Calculated properties

orthorhombic Co<sub>4</sub>Al<sub>2</sub>InGe (space group Pmmm) was studied in HSEsol, where its computed E<sub>gap</sub> equals 0.0 eV.
Within hybrid DFT (HSE06), orthorhombic TlInF<sub>2</sub> (space group Imma) is found to have a computed E<sub>gap</sub> of 2.2 eV.
Within RS-DDH, rhombohedral potassium hexafluorobromate(V) (space group R-3) is found to have a computed E<sub>gap</sub> of 7.0 eV.
monoclinic FeBiTe (space group P2<sub>1</sub>/c) was studied in PBE0 (remark: doubtful: the cells may differ in a second way, such as a distortion that only some of them made, so their differences needn't come from the stated change), where its computed E<sub>gap</sub> equals 1.3 eV.
2H-molybdenum(IV) telluride (+0.5% uniaxial strain along [11-20]) was studied in optB86b-vdW, where its computed E<sub>gap</sub> equals 0.7 eV. In experiments on unstrained MoTe2 (P63/mmc), the band gap is 1.0 eV (single crystal, resistivity versus temperature).
monoclinic MgHg<sub>3</sub>SeTe<sub>2</sub>S (space group Pm) was studied in HISS, where its computed E<sub>gap</sub> equals 0.4 eV.
In4GaAs3Sb2 (space group R3m) (at 1.5 GPa) was studied in DFT (PBEsol), where its computed E<sub>gap</sub> equals 0.0 eV.
Within B3PW91, tetragonal BSi<sub>2</sub>As (space group I-42d) (+1.5% biaxial strain in the (001) plane) is found to have a computed E<sub>gap</sub> of 1.1 eV.
Within rev-vdW-DF2, TaNb3AsBi3 (space group Pmm2) is found to have a computed E<sub>gap</sub> of 0.0 eV.
monoclinic NaTe (space group C2/m) was studied in hybrid DFT (HSE06), where its computed E<sub>gap</sub> equals 1.2 eV.
monoclinic TlInPbBr<sub>2</sub>I<sub>2</sub> (space group Cm) was studied in DFT-LDA, where its computed E<sub>gap</sub> equals 1.8 eV.
Within DFT (r2SCAN), tetragonal In<sub>3</sub>P<sub>2</sub>Sb (space group P-4m2) is found to have a computed E<sub>gap</sub> of 0.2 eV.
Within B3LYP+SOC, monoclinic Cd<sub>2</sub>Ge<sub>2</sub>AsP<sub>2</sub>Sb (space group C2) is found to have a computed E<sub>gap</sub> of 0.6 eV.
PbFCl-type LaSeF (space group P4/nmm) was studied in B3PW91, where its computed E<sub>gap</sub> equals 2.4 eV. As measured, LaSeF (P4/nmm) has a band gap of 2.3 eV (powder, diffuse reflectance).
monoclinic germanium (space group C2/m) was studied in DFT (r2SCAN), where its computed E<sub>gap</sub> equals 0.0 eV.
Within HISS, monoclinic CsKH<sub>2</sub>S<sub>2</sub> (space group Pm) (-1% biaxial strain in the (100) plane) is found to have a computed E<sub>gap</sub> of 4.6 eV.
Within PBEsol+DMFT, tetragonal TiAu<sub>2</sub> (space group I4/mmm) (+2.4% biaxial strain in the (100) plane, other dimensions held) is found to have a computed E<sub>gap</sub> of 0.0 eV.
monoclinic Sr<sub>2</sub>Sb<sub>2</sub>O<sub>2</sub>S<sub>3</sub> (space group C2/m) was studied in RS-DDH, where its computed E<sub>gap</sub> equals 1.7 eV. Measurements on Sr2Sb2O2S3 (P21/c) find a band gap of 2.44 eV (powder, diffuse reflectance).
Within DFT (PBEsol), Cd3ZnS4 (space group P-4m2) is found to have a computed E<sub>gap</sub> of 1.2 eV.
AgAu2Al (space group Cm) was studied in HISS+SOC, where its computed E<sub>gap</sub> equals 0.0 eV.
Within optB88-vdW, rhombohedral Ca3SiO5 (space group R3m) (+1% uniaxial strain along [0001]) is found to have a computed E<sub>gap</sub> of 3.4 eV.
Within HISS, tetragonal CdHg<sub>2</sub>Te<sub>3</sub> (space group I-4m2) is found to have a computed E<sub>gap</sub> of 0.7 eV.
In2S3 (space group R-3c) (-0.5% biaxial strain in the (10-10) plane) was studied in hybrid DFT (HSE06), where its computed E<sub>gap</sub> equals 1.5 eV. Measurements on unstrained In2S3 (I41/amd) find a band gap of 2.1 eV.
rhombohedral In<sub>4</sub>NAs<sub>2</sub>Bi (space group R3m) (on the lattice of In4NAs2Sb) was studied in hybrid DFT (HSE06), where its computed E<sub>gap</sub> equals 0.0 eV.